Computed values

PBE+D3(BJ) run on Hf2 S6 Zr1 (C2/m, monoclinic) finished: minimum first-shell distance around Hf = 2.534 Å, d_max from Hf to its first coordination shell = 2.538 Å
DFT-r2SCAN run on Ge6 Si5 Sn1 (P3m1, trigonal), (0001) biaxial strain, ε = +3% finished: (0001) out-of-plane strain = -0.800 %
MACE-MPA-0 (machine-learned potential) run on Bi1 Li1 O6 Zr2 (P4/mmm, tetragonal) (remark: without LO-TO splitting) finished: ω_max(Γ) = 774 cm⁻¹
DFT-PBEsol run on Co2 Pt1 Ru1 Si8 (Pmmm, orthorhombic) finished: formation energy per atom = -0.51 eV atom⁻¹
DFT-r2SCAN run on NbMo3N4 (P2/m), -1.5% uniaxial strain along [001] finished: a-axis length = 4.981 Å, unit-cell parameter b = 2.892 Å, lattice parameter c = 5.625 Å, theoretical density = 8.949 g/cc, average nearest-neighbor distance = 2.173 Å, minimum first-shell distance around N = 2.165 Å
vdW-DF2 run on Al1 Ga1 In2 N4 (Cm, monoclinic) finished: electron effective mass = 0.12 m₀
r2SCANh+SOC run on O2 Th1 (Fm-3m, cubic), (001) biaxial strain, ε = -1% finished: calculated E_gap = 5.80 eV; vs experiment: unstrained O2 Th1 (fluorite (cubic), Fm-3m): band gap 5.4 eV (single crystal, spectroscopic ellipsometry)
PET-OMat-S (machine-learned potential) run on Be12 Ni1 (I4/mmm, tetragonal) finished: elastic stiffness constant C44 = 46.26 GPa